DFT results

Compound & Symmetry & Case & measured & Functional & Remark & Result \\
\hline
HgBeS$_2$ & P3m1 & - & - & LDA & doubtful & second-order elastic constant C$_{44}$ 21.73 GPa \\
Pd$_4$Ni$_4$Ge$_3$Si$_5$ & Pm & - & - & PBE & - & average DOS within approximately ±0.4 eV of the Fermi level 0.282 states/eV per atom \\
ordered Sn$_{0.25}$Si$_{0.25}$Ge$_{0.5}$ & P3m1 & P3m1 ordered phase, 75% dissimilar pairs & - & r2SCAN & doubtful: it includes the strain energy of another functional's geometry & total-energy difference E − E(ordered P31m) 15.43 meV/atom \\
Hf$_2$W & Fmmm & - & - & LDA & - & theoretical E$_{gap}$ 0.00 eV \\
ZrCrN$_2$ & P4/mmm & - & - & LDA & - & total magnetic moment per atom 0.67 μB per atom \\
CdMnTe$_2$ & R3m & - & - & PBEsol & not the ground state & mean atomic volume 32.4 Å³ per atom \\
NbSi$_6$C$_7$ & R3m & constrained to the GeSi$_6$C$_7$ lattice & - & PBEsol & - & average DOS within approximately ±0.4 eV of the Fermi level 0.169 states/eV per atom \\
Ti$_3$Mo$_3$C$_2$N$_4$ & P$\bar{3}$m1 & - & - & PBE & doubtful: it includes the strain energy of another functional's geometry & formation energy per atom -0.59 eV atom⁻¹ \\
MoFeIn & I4mm & - & - & PBEsol & - & mean atomic volume 15.2 Å³ per atom \\
Ti$_2$N$_2$O & Cmc2$_1$ & - & - & PBE & - & θ$_D$ from the mean sound velocity 427.0 K \\
Sc$_5$AlN$_6$ & C2/m & uniaxially strained by +1% along [100], zero transverse strain & - & PBE & - & theoretical minimum direct band gap 0.713 eV \\
CdI2-type MgBr2 & P-3m1 & +1% biaxial strain in the (0001) plane & - & PBE+D3(BJ) & - & mean atomic volume 26.7 Å³ per atom \\
TiPdSi$_2$ & Pmn2$_1$ & uniaxial strain ∥ [001]: +1% & - & PET-MAD-S 1.6 (machine-learned potential) & - & mean atomic volume 14.3 Å³ per atom \\
GeSSe & P3m1 & uniaxial strain ∥ [1$\bar{1}$00]: +1% & - & PBE+D3 & without LO-TO splitting & highest-frequency Γ mode without LO–TO splitting 346 cm-1 \\
Na$_6$CdBr$_8$ & Fm$\bar{3}$m & - & - & PET-OMAD-S (machine-learned potential) & - & speed of sound (longitudinal, polycrystalline) 2.934 km/s; transverse acoustic velocity v$_T$ in polycrystalline form 1.695 km/s; θ$_D$ from the mean sound velocity 185.1 K \\
Si$_5$C$_3$Ge$_2$ & R3m & biaxial ε$_∥$ = +1%, (0001) plane & - & PET-OMAD-S (machine-learned potential) & - & mean atomic volume 14.0 Å³ per atom \\
HgGeN$_2$ & P3m1 & - & - & PBEsol & - & mean atomic volume 13.7 Å³ per atom \\
Sb$_3$InO$_4$Se$_2$ & Amm2 & - & - & PBEsol & - & longest O–neighbour distance in the first coordination sphere 2.631 Å \\
InGa3TeSe3 & P3m1 & +2.4% shear strain between [1-100] and [11-20] & - & PBE+D3(BJ) & - & E(ε) − E(0) 1.352 meV/atom; shear stress 0.673 GPa \\
ordered SnS$_{0.5}$Se$_{1.5}$ & P3m1 & constrained to the W$_2$SSe$_3$ lattice & - & HSE06 & - & theoretical E$_{gap}$ 0.00 eV \\
Nb3Pt3SnGeSi2 & Pm & - & - & PET-OMat-S (machine-learned potential) & doubtful: it relaxed to a cell whose proportions differ from the given one's by over 8% & incompressibility 140 GPa \\
velikite (Cu$_2$HgSnS$_4$) & - & - & density = 5.56 g/cm³ (tetragonal), a = 5.57 Å & PBE & - & D$_{calc}$ 5.417 g/cm3; average nearest-neighbor distance 2.381 Å; lattice constant a 5.644 Å; unit-cell parameter c 11.06 Å; average distance from the Hg site to its 4 nearest neighbors 2.600 Å \\
RbF & Pm-3m & - & RbF (Fm-3m): shear modulus = 12.7 GPa, Poisson's ratio = 0.276 (298.15 K); RbF (NaCl structure, Fm-3m): Young's modulus = 33.35 GPa (polycrystal, 298 K, Voigt-Reuss-Hill average of single-crystal constants, from single-crystal elastic constants) & MACE-MPA-0 (machine-learned potential) & - & Hill-averaged shear modulus G$_H$ 12.04 GPa; Young's modulus (Voigt–Reuss–Hill average) 32.50 GPa; ΔE relative to the B1 phase 98.35 meV/atom; Voigt-Reuss-Hill Poisson ratio ν$_{VRH}$ 0.349 \\
HfZrSn$_2$S$_4$Se$_4$ & P3m1 & - & - & PET-OMat-S (machine-learned potential) & doubtful: it includes the strain energy of another functional's geometry & formation energy per atom -0.93 eV atom⁻¹ \\